Simulation summary

With PBEsol, we obtain for YGa4ScN6 in P3m1 a formation energy per atom of -0.84 eV per atom.
With LDA, we obtain for Ag$_3$HF$_2$ in P$\bar{3}$m1 (with the lattice vectors of Na$_3$HF$_2$) a computed E$_{gap}$ of 0.00 eV.
Calculations on W$_4$Ti$_2$CN$_5$ in P3m1 with HSE06 yield a formation energy per atom of -0.60 eV per atom.
Calculations on ordered SrSe$_{0.8}$Te$_{0.2}$ in I4/m with HSE06 yield a Debye temperature Θ$_D$ from the average sound velocity of 253.2 K.
With PBEsol, we obtain for MgV$_5$ in Cmmm a lowest optical phonon frequency at Γ (imaginary shown as negative) of 123.9 cm⁻¹.
Calculations on AuBS$_2$ in P2$_1$ with HSE06 yield a computed E$_{gap}$ of 1.54 eV.
With PBEsol, we obtain for GaIn$_2$As$_2$P in Cm a volume of 25.3 Å³ per atom.
Calculations on In$_2$Ca$_2$Se$_5$ in P$\bar{3}$m1 with evGW@r2SCAN yield a computed minimum direct energy gap of 1.651 eV.
With r2SCAN, we obtain for Nb$_3$ZrC$_2$P$_2$ in P3m1 (with the lattice vectors of TiNb$_3$C$_2$P$_2$) a density of states within about 0.2 eV of the Fermi energy of 0.230 states/eV per atom.
With GW (G0W0 from HSE06), we obtain for TiRhAs in F-43m (+1% uniaxial strain along [111]) a computed E$_{gap}$ of 1.39 eV.
With HSE06, we obtain for In5NAs3Sb in R3m (at 2 GPa) a computed E$_{gap}$ of 0.00 eV.
Calculations on SnIn$_2$ZnP$_4$ in I$\bar{4}$2m with HSE06 yield a computed E$_{gap}$ of 1.47 eV.
With PBEsol, we obtain for HfYAs in P4/nmm an in-plane ρλ product of 11.33 10⁻¹⁶ Ω m², a ρ$_{0λ}$ along c of 36.56 10⁻¹⁶ Ω m², a ν (Hill average) of 0.270, a longitudinal wave speed c$_L$ in a polycrystal of 4.498 km/s, a speed of sound (shear waves, polycrystal) of 2.524 km/s and a Debye temperature Θ$_D$ from the average sound velocity of 301.6 K.
Calculations on AgPO3 in C2/m with r2SCAN50 yield a computed E$_{gap}$ of 5.58 eV.
Calculations on BaSrCuSb2 in Cmc21 with HSE06 yield a density of states within about 0.2 eV of the Fermi energy of 0.510 states/eV per atom.
Experiment gives unstrained CdO (rocksalt, Fm-3m) a highest zone-centre phonon of 262 cm⁻¹ (infrared measurements). With LDA, we obtain for wurtzite cadmium monoxide in P6$_3$mc (+3% equibiaxial strain in (10$\bar{1}$0)) (remark: without LO-TO splitting) a highest Γ-point phonon frequency of 459 cm⁻¹.
With optB88-vdW, we obtain for TaGeAs in I4mm (remark: without LO-TO splitting) a highest Γ-point phonon frequency of 223 cm⁻¹.
With LDA, we obtain for CrYSi in P4/nmm (remark: not the ground state; doubtful: it includes the strain energy of another functional's geometry) a formation energy per atom of -0.41 eV per atom.
Calculations on ordered Ga$_{0.2}$Al$_{0.8}$N in I4/m (at 8 GPa) with PBEsol (remark: without LO-TO splitting) yield a highest Γ-point phonon frequency of 715 cm⁻¹.
Measurements on TiO2 (rutile, P42/mnm) at ambient pressure find a highest zone-centre phonon of 826 cm⁻¹ (B2g, highest Raman-active mode). Calculations on ramsdellite-type titanium(IV) oxide (at 5 GPa) with r2SCAN (remark: without LO-TO splitting) yield a highest Γ-point phonon frequency of 897 cm⁻¹.
As measured, Ba2In2O5 (Ima2) has an optical gap of 2.94 eV (at an unstated temperature, by diffuse reflectance spectroscopy, on a polycrystal). Calculations on Ba2In2O5 in Ima2 (+2.4% uniaxial strain along [100], other dimensions held) with B3LYP yield a computed minimum direct energy gap of 2.427 eV.
Experimentally, BaS (Fm-3m) has a band gap of 3.78 eV. With PBEsol, we obtain for BaS in P63/mmc a computed E$_{gap}$ of 1.80 eV.
With r2SCAN, we obtain for ZrRhAu2 in P4/mmm a lowest optical phonon frequency at Γ (imaginary shown as negative) of 81.84 cm⁻¹.
Calculations on In$_3$Ru$_6$Ta$_2$Zr in Cmmm with r2SCAN yield a formation energy per atom of -0.45 eV per atom.
Calculations on HgCd$_2$STe$_2$ in I$\bar{4}$m2 with Stillinger-Weber (force field) yield an arithmetic mean of the Voigt and Reuss shear moduli of 21.39 GPa, a polycrystalline Young's modulus (Hill) of 55.70 GPa, an elastic stiffness coefficient c$_{11}$ of 73.73 GPa, an elastic stiffness coefficient c$_{12}$ of 27.82 GPa, an elastic stiffness coefficient c$_{13}$ of 36.73 GPa and an elastic stiffness coefficient c$_{33}$ of 72.13 GPa.
With PET-OMAD-S (machine-learned potential), we obtain for TiHf$_2$S$_3$ in P$\bar{6}$2c a formation energy per atom of -1.64 eV per atom.
With r2SCAN+D4, we obtain for ordered Mg$_{0.2}$Hg$_{0.8}$S$_{0.2}$Te$_{0.8}$ in I$\bar{4}$m2 a volume of 32.7 Å³ per atom.
With LDA, we obtain for GaAsSSe$_3$ in P1 (remark: doubtful: it relaxed to a cell whose proportions differ from the given one's by over 8%) a hole effective mass (harmonic mean over directions) of 0.270 m_e.
With PBEsol, we obtain for MoCr$_3$Nb$_2$ in R$\bar{3}$m (-1% equibiaxial strain in (0001)) a volume of 14.2 Å³ per atom.
With rigid-ion Morse (force field), we obtain for Zn$_2$GeO$_4$ (zinc orthogermanate) in Cmmm a lowest optical phonon frequency at Γ (imaginary shown as negative) of 109.0 cm⁻¹.
With r2SCAN+SOC, we obtain for CuAu$_4$Si in P4/mmm a density of states within about 0.2 eV of the Fermi energy of 0.359 states/eV per atom.
With r2SCAN, we obtain for MoTa$_4$ in R$\bar{3}$m (under uniaxial strain of +1.5% in the [11$\bar{2}$0] direction) a lowest optical phonon frequency at Γ (imaginary shown as negative) of 121.6 cm⁻¹.